DFT results

| crystal | symmetry | case | functional | remark | result | experiment |
|---|---|---|---|---|---|---|
| RbKCaSnO4 | No. 10 | +3% biaxial strain parallel to (001) | r²SCAN+rVV10+SOC | - | mean atomic volume 15.8 Å³/atom | - |
| NiAs-type SnCu | - | +1% biaxial strain parallel to (0001) | PET-MAD-S 1.6 (machine-learned potential) | - | mean atomic volume 18.9 Å³/atom | unstrained SnCu (P63/mmc): volume 19.33 Å³/atom (diffraction) |
| Mg2PbS3 | P-3m1 | - | DFT (PBEsol) | - | εs 28.3 | - |
| MoNb2Ru3 | P4/mmm | - | PET-OMat-S (machine-learned potential) | - | K0 234 GPa | - |
| Ti2Ru | No. 139 | - | optB88-vdW | doubtful: it includes the strain energy of another functional's geometry | formation energy from the elements -0.54 eV/atom | - |
| Ag2TaNb5O16 | No. 1 | - | r2SCAN meta-GGA | - | conduction-band effective mass 1.69 m0 | - |
| NbVN2 | P3m1 | - | PET-MAD-S 1.6 (machine-learned potential) | - | mean atomic volume 11.8 Å³/atom | - |
| NiYScSiO6 | No. 146 | - | PBEsol+DMFT | - | largest screened d-shell local moment in the paramagnetic phase 1.861 μB; largest instantaneous d-shell magnetic moment 1.903 μB | - |
| In2SnTeO8 | Cmmm | at 6 GPa | r²SCANh | - | mean atomic volume 11.9 Å³/atom | - |
| BeZn4Se3Te2 | No. 44 | uniaxially strained by -1.5% along [010], zero transverse strain | r2SCAN meta-GGA | without LO-TO splitting | highest phonon wavenumber at q = 0 (without LO–TO splitting) 490 cm⁻¹ | - |
| Ti3TaMoAl | I4/mmm | - | EAM (force field) | doubtful: it relaxed to a cell whose proportions differ from the given one's by over 8% | elastic stiffness coefficient c44 74.69 GPa; isotropic Poisson ratio (VRH) 0.334; speed of sound (longitudinal, polycrystalline) 5.100 km/s; transverse wave speed cT in a polycrystalline solid 2.546 km/s; θD^el 328.6 K | - |
| Fr6O2IBr | No. 187 | - | r²SCAN+D4 | - | average high-frequency dielectric constant 3.435; long-wavelength index of refraction (isotropic average) 1.853 | - |
| Sr4Cd4SiGe3 | I4mm | on the lattice of Ca4Cd4SiGe3 | DFT (PBEsol) | without LO-TO splitting | highest phonon wavenumber at q = 0 (without LO–TO splitting) 252 cm⁻¹ | - |
| Y2Al2Se | R-3m | - | r²SCAN+SOC | - | mean atomic volume 23.2 Å³/atom | - |
| Au3AgZn2 | P4/mmm | - | HSE06 hybrid DFT | doubtful: it relaxed to a cell whose proportions differ from the given one's by over 8% | calculated bandgap 0.00 eV | - |
| MgBi2O6 | P42/mnm | +3% uniaxial strain along [001] | DFT (PBEsol) | - | strain energy Es 6.938 meV per atom; σ_uniaxial (tensile > 0) 5.691 GPa | - |